First-principles data

Task: estimate the r2SCAN+U result for AgCuCoF₆ (space group Pc, no. 7).
Answer: volume 12.9 Å³/atom

Q: What does r2SCAN meta-GGA give for SrSmIr (space group Cmcm, no. 63)?
A: The formation energy is -0.45 eV/atom.

Task: estimate the r2SCAN meta-GGA result for Li2RhGa (space group Fm-3m).
Answer: volume 12.5 Å³/atom
In experiments on Li2RhGa (F-43m), the volume is 13.72 Å³/atom (diffraction).

Task: estimate the HSE06 hybrid DFT result for Cs₂ScInBr₆ (space group P6̄m2, no. 187).
Answer: calculated least direct gap 2.45 eV

Task: estimate the r2SCAN+rVV10 result for KBrF₂ (space group P4/mmm, no. 123).
Answer: volume 20.6 Å³/atom

Task: estimate the HSE06 hybrid DFT result for hexagonal ZnIn₂S₄ (space group P3̄m1, no. 164).
Answer: calculated band gap 1.01 eV
In the lab, ZnIn2S4 (phase not stated) shows an optical gap of 2.58 eV (powder, direct Tauc plot, solvothermal in ethylene glycol at 120 C, diffuse reflectance).

Q: What does HSE06 hybrid DFT give for Y₃O₄Cl (space group Cmcm, no. 63)?
A: The calculated band gap is 5.75 eV.

Task: estimate the r2SCAN+U result for Pb₅Mn₂O₉ (space group Cm, no. 8) (remark: the magnetic order is undecided).
Answer: largest atomic moment 2.57 μB, magnetisation 0.00 T and lead of parallel spins over the best other order 0.0 meV per magnetic atom

Q: What does r2SCAN meta-GGA give for Mn₂CuAl (space group Fm3̄m, no. 225)?
A: The volume is 13.6 Å³/atom.

Q: What does vdW-DF3-opt2 give for Mg2Ga2S5 (space group P-3m1)?
A: The formation energy is -1.09 eV/atom.

Q: What does r2SCAN meta-GGA give for Ta₂Os₅IrB (space group P4/nmm, no. 129)?
A: The formation energy is -0.36 eV/atom.

Task: estimate the r2SCAN meta-GGA result for Ba₂AlH₇ (space group C2/c, no. 15).
Answer: calculated band gap 3.47 eV

Task: estimate the r2SCAN meta-GGA result for Li3NdAs2 (space group P-3m1).
Answer: volume 18.6 Å³/atom

Task: estimate the r2SCAN+rVV10 result for CsNa₂BeCl₅ (space group I4/mcm, no. 140).
Answer: net magnetic moment 0.00 μB/atom

Q: What does PBE+U give for Ag₂FeO₃ (space group C2/m, no. 12)?
A: The formation energy is -0.83 eV/atom.

Q: What does PBEsol+DMFT at 600 K give for KCrSe₂ (space group R3̄m, no. 166) (double counting: following, kelvin: 600)?
A: The magnetic ions' share of the states at the poorer edge of the gap by DMFT, taken as 0 if there is no gap or a wide band sets it is 52 % and the mean lasting moment of the Cr atoms by DMFT is 3.2 μB.